{"formula": "monoclinic In2Na2S3Te", "sg": "C2, #5", "case": "in the Ag2In2S3Te lattice", "xc": "M06", "theoretical smallest valence-to-conduction band gap at the same k-point [eV]": 3.372}
{"formula": "trigonal TiP2O6F2", "sg": "P-3, #147", "case": "under an applied pressure of 0.5 GPa", "xc": "r2SCAN+D3(BJ)", "atomic volume [A^3/atom]": 12.5}
{"formula": "orthorhombic SnNi2Sb", "sg": "Amm2, #38", "xc": "DFT-LDA", "remark": "doubtful: it includes the strain energy of another functional's geometry", "formation energy per atom [eV atom⁻¹]": -0.12}
{"formula": "tetragonal Rh5MgP", "sg": "P4/mmm, #123", "xc": "SevenNet-l3i5 (machine-learned potential)", "remark": "without LO-TO splitting", "highest Γ-point phonon frequency [cm^-1]": 301}
{"formula": "C2Cl4N3P", "sg": "Cmcm", "case": "at 8 GPa", "xc": "HSE06+D3(BJ)", "atomic volume [A^3/atom]": 15.0}
{"formula": "monoclinic TiCaF5", "sg": "C2/c, #15", "xc": "DFT (PBEsol)", "elastic Debye temperature θD [K]": 435.7}
{"formula": "IrNi3Cu4", "sg": "I4/mmm", "case": "at 15 GPa", "xc": "DFT-LDA", "magnetic moment per atom [Bohr magnetons per atom]": 0.13}
{"formula": "rhombohedral VAu3S3Te", "sg": "R3m, #160", "xc": "HSE06 hybrid DFT", "atomic volume [A^3/atom]": 26.3}
{"formula": "Ge2N2O", "sg": "Cmc21", "xc": "DFT-LDA", "theoretical smallest valence-to-conduction band gap at the same k-point [eV]": 2.902}
{"formula": "monoclinic SiSe2", "sg": "C2/c, #15", "xc": "DFT (PBEsol)", "formation energy per atom [eV atom⁻¹]": -0.19, "lab value": "SiSe2 (phase not stated): formation enthalpy -177.6 kJ/mol (single crystal, 298.15 K, fluorine combustion calorimetry)"}
{"formula": "monoclinic MoTaTi2Se8", "sg": "Cm, #8", "xc": "HSE06 hybrid DFT", "maximum spin magnetic moment on a single atom [μ_B]": 0.368}
{"formula": "CaCu2O3", "sg": "Pmmn", "case": "+3% uniaxial strain along [100]", "xc": "r2SCAN meta-GGA", "density of states within about 0.4 eV of the Fermi energy [states/eV per atom]": 0.285, "energy relative to the unstrained structure [meV per atom]": 4.897, "applied uniaxial stress (σ > 0 for tension) [GPa]": 4.329}
{"formula": "MgCdSn4O6", "sg": "Pm", "xc": "DFT-LDA", "remark": "doubtful: the gap is so narrow that the bands may be crossed or inverted", "theoretical smallest valence-to-conduction band gap at the same k-point [eV]": 1.048}
{"formula": "trigonal Sn3Pd2", "sg": "P-3m1, #164", "case": "in the Pd2In3 lattice", "xc": "BEEF-vdW", "density of states within about 0.2 eV of the Fermi energy [states/eV per atom]": 0.467}
{"formula": "Ba2Sr2Se3Te", "sg": "I4/mmm", "case": "at 4 GPa", "xc": "HSE06 hybrid DFT", "theoretical smallest valence-to-conduction band gap at the same k-point [eV]": 2.417, "directionally averaged hole effective mass (harmonic mean) [m_e]": 0.393}
{"formula": "tetragonal BiCa4Se2Cl", "sg": "I4/mmm, #139", "xc": "HSE06 hybrid DFT", "theoretical electronic band gap [eV]": 1.96}
{"formula": "tetragonal Ti4C5", "sg": "I4/m, #87", "xc": "DFT (PBEsol)", "formation energy per atom [eV atom⁻¹]": -0.05}
{"formula": "β-GaAgO2", "xc": "r2SCAN meta-GGA", "lattice parameter along the a axis [angstrom]": 5.526, "b lattice parameter [angstrom]": 7.177, "unit cell dimension c [angstrom]": 5.527, "density ρ [g/cm³]": 6.352, "average nearest-neighbor distance ⟨dNN⟩ [angstrom]": 1.963, "smallest first-neighbour distance of gallium [angstrom]": 1.843, "lab value": "a = 5.562, b = 7.147, c = 5.469 Å (293 K, diffraction, on the paper's own axes)"}
{"formula": "monoclinic H2CdF4", "sg": "C2/m, #12", "xc": "rev-vdW-DF2", "CBM effective mass [m_e]": 0.50}
{"formula": "LaRuOsSi2", "sg": "I-4m2", "xc": "DFT (PBEsol)", "remark": "without LO-TO splitting", "highest Γ-point phonon frequency [cm^-1]": 402}
{"formula": "monoclinic C2H6Hg", "sg": "P21/c, #14", "case": "[001], [010] shear strain component = +2.25%", "xc": "DD-r2SCANH", "theoretical electronic band gap [eV]": 6.79}
{"formula": "orthorhombic Co3MoW2", "sg": "Pmm2, #25", "case": "under an applied pressure of 1.5 GPa", "xc": "rev-vdW-DF2", "density of states within about 0.2 eV of the Fermi energy [states/eV per atom]": 1.158}
{"formula": "Hf5Se4", "sg": "I4/m", "xc": "r2SCAN-L", "remark": "doubtful: it includes the strain energy of another functional's geometry", "formation energy per atom [eV atom⁻¹]": -0.97}
{"formula": "rhombohedral Ni3Mn2", "sg": "R-3m, #166", "case": "-3.6% (10-10) biaxial strain", "xc": "PET-OMat-S (machine-learned potential)", "energy relative to the unstrained structure [meV per atom]": 35.95, "average in-plane normal stress (+ tensile, − compressive) [GPa]": -15.87}
{"formula": "monoclinic Ti3ZrSi3Ge", "sg": "Pm, #6", "case": "[100], [010] shear strain component = +1.8%", "xc": "r2SCAN meta-GGA", "density of states within about 0.2 eV of the Fermi energy [states/eV per atom]": 0.359, "energy relative to the unstrained structure [meV per atom]": 1.312, "stress in shear [GPa]": 1.462}
{"formula": "Au2In", "sg": "C2/m", "xc": "DFT (PBEsol)", "density ρ [g/cm³]": 15.02, "average nearest-neighbor distance ⟨dNN⟩ [angstrom]": 2.798, "lattice parameter along the a axis [angstrom]": 10.56, "b lattice parameter [angstrom]": 3.279, "unit cell dimension c [angstrom]": 6.927, "conventional unit-cell parameter β [°]": 110.3}
{"formula": "orthorhombic Ir2SrB2", "sg": "Fddd, #70", "case": "+1.5% (001) biaxial strain", "xc": "r2SCAN meta-GGA", "atomic volume [A^3/atom]": 15.6, "lab value": "unstrained Ir2SrB2 (Fddd): volume 15.19 Å³/atom (diffraction)"}
{"formula": "tetragonal FeCoCaGe2", "sg": "I-4m2, #119", "xc": "DFT (PBEsol)", "magnetic moment per atom [Bohr magnetons per atom]": 0.05}
{"formula": "trigonal In2NBi", "sg": "P3m1, #156", "xc": "r2SCAN meta-GGA", "density ρ [g/cm³]": 7.809, "average nearest-neighbor distance ⟨dNN⟩ [angstrom]": 2.497, "lattice parameter along the a axis [angstrom]": 3.442, "unit cell dimension c [angstrom]": 18.76, "average distance from the Bi site to its first coordination shell [angstrom]": 3.458}
{"formula": "tetragonal NiTiSrAs2", "sg": "I-4m2, #119", "xc": "MACE-MPA-0 (machine-learned potential)", "bulk modulus [GPa]": 68}
{"formula": "L12 AgPt3", "sg": "Pm-3m, #221", "case": "+1.5% [111] uniaxial strain", "xc": "EAM (force field)", "energy relative to the unstrained structure [meV per atom]": 2.236, "applied uniaxial stress (σ > 0 for tension) [GPa]": 3.070}
{"formula": "tetragonal CdCu2Sc3", "sg": "P4/mmm, #123", "xc": "r2SCAN meta-GGA", "formation energy per atom [eV atom⁻¹]": -0.30}